{"formula": "InGaAl2O6", "sg": "Cm, monoclinic", "xc": "r²SCAN+rVV10", "bulk elastic modulus [GPa]": 175}
{"formula": "Ti4VSi3", "sg": "P-31m", "xc": "r2SCAN meta-GGA", "rigidity modulus [GPa]": 100, "Young's modulus (Y) [GPa]": 248}
{"formula": "cubic ZrN", "case": "isolated Zn solute atom", "xc": "r2SCAN meta-GGA", "Zn solution energy E_sol [eV]": 1.01, "Zn solution enthalpy at saturation [eV]": 1.01, "lattice volume change per dissolved zinc atom [Å^3]": -2.5}
{"formula": "Ti3RuO8", "sg": "Immm, orthorhombic", "xc": "r2SCAN meta-GGA", "net magnetic moment μ [Bohr magnetons per atom]": 0.0}
{"formula": "Hf4AuC2N", "sg": "R-3m, rhombohedral", "xc": "r2SCAN meta-GGA", "rigidity modulus [GPa]": 131, "Young's modulus (Y) [GPa]": 325}
{"formula": "beta-MoSi2", "sg": "P6222, hexagonal", "xc": "the study of doping limits (r²SCAN, against HSE06's band edges)", "EC − EF at the n-type doping limit [eV]": 0.26, "lowest Fermi level attainable by p-type doping, referenced to the VBM [eV]": -1.76, "lower of the two doping limits, each measured into the gap from its band edge [eV]": -1.76}
{"formula": "CuAu8 (411)", "sg": "I4/mmm, tetragonal", "xc": "r2SCAN meta-GGA", "work function φ [eV]": 5.1}
{"formula": "LaAuO", "sg": "P4/nmm, tetragonal", "xc": "r2SCAN meta-GGA", "net magnetic moment μ [Bohr magnetons per atom]": 0.0}
{"formula": "CrNi6Sn", "sg": "P-6m2, hexagonal", "xc": "r2SCAN meta-GGA", "net magnetic moment μ [Bohr magnetons per atom]": 0.1}
{"formula": "Ga11AlSi36C36N12", "sg": "Cm, monoclinic", "xc": "r2SCAN meta-GGA", "ρ [g/cm³]": 3.96, "decomposition energy (negative if stable) [meV per atom]": 49, "E_coh [eV atom⁻¹]": 5.98}
{"formula": "Nb3Cd2N", "sg": "P4132, cubic", "xc": "r2SCAN meta-GGA", "mean atomic volume [A^3/atom]": 16}
{"formula": "Zr2Te", "sg": "Pnma, orthorhombic", "xc": "r2SCAN meta-GGA", "mean atomic volume [A^3/atom]": 23}
{"formula": "Cu3VO6", "sg": "Cmc21", "xc": "r²SCAN+U+rVV10", "net magnetic moment μ [Bohr magnetons per atom]": 0.0}
{"formula": "AgSbTe (210)", "sg": "Pnma, orthorhombic", "xc": "r2SCAN meta-GGA", "surface formation energy [J/m2]": 0.3}
{"formula": "Ti11Co4Ga9 (010)", "sg": "Cmmm, orthorhombic", "xc": "r2SCAN meta-GGA", "work function φ [eV]": 4.6}
{"formula": "orthorhombic Al2Mo3O12", "xc": "r2SCAN meta-GGA", "elongation of the Wulff shape": 1.04, "flatness of the Wulff polyhedron": 1.575, "percentage of total facet area from the dominant form in the equilibrium morphology [%]": 38, "average surface energy of the equilibrium crystal shape [J/m2]": 0.54, "E_f of a 5 nm nanoparticle [eV atom⁻¹]": -2.392, "sphericity of the equilibrium crystal shape": 0.89}
{"formula": "Ti2N", "sg": "Cmcm, orthorhombic", "xc": "GGA-PBEsol", "mean atomic volume [A^3/atom]": 12, "observed": "Ti2N (I41/amd): volume = 12.58 Å³/atom (diffraction)"}
{"formula": "Hf2ZrAlN", "sg": "Cmcm", "case": "(130) surface", "xc": "r2SCAN meta-GGA", "surface formation energy [J/m2]": 1.9}
{"formula": "PbDy2Te4", "sg": "Pnma, orthorhombic", "xc": "r²SCAN+rVV10", "formation enthalpy [eV atom⁻¹]": -1.3}
{"formula": "HoTa3O9", "sg": "P21/m", "case": "gap: HSE06, wavelength: 589, thickness: 500", "xc": "r2SCAN meta-GGA", "remark": "4f levels left out", "calculated Kane energy at the minimum direct band gap [eV]": 1.23}
{"formula": "DyAsTe", "sg": "Pnma, orthorhombic", "xc": "optB86b-vdW", "mean atomic volume [A^3/atom]": 25, "observed": "volume = 24.71 Å³/atom (153 K, diffraction)"}
{"formula": "BiScTe3", "sg": "R3m, rhombohedral", "case": "start: r²SCAN", "xc": "G0W0 from r²SCAN", "smallest direct quasiparticle gap from G0W0 on top of r2SCAN [eV]": 1.49, "energy of the minimum direct gap above Eg in r²SCAN-based G₀W₀ [eV]": 0.01}
{"formula": "Zr2TiN", "sg": "Immm, orthorhombic", "xc": "r2SCAN meta-GGA", "H adsorption energy (r2SCAN) [eV]": -1.03, "E_ads(H) − E_ads(OH) (r²SCAN) [eV]": 1.37}
{"formula": "Ba3SnO5", "sg": "I4/mcm, tetragonal", "xc": "r2SCAN meta-GGA", "formation enthalpy [eV atom⁻¹]": -2.5}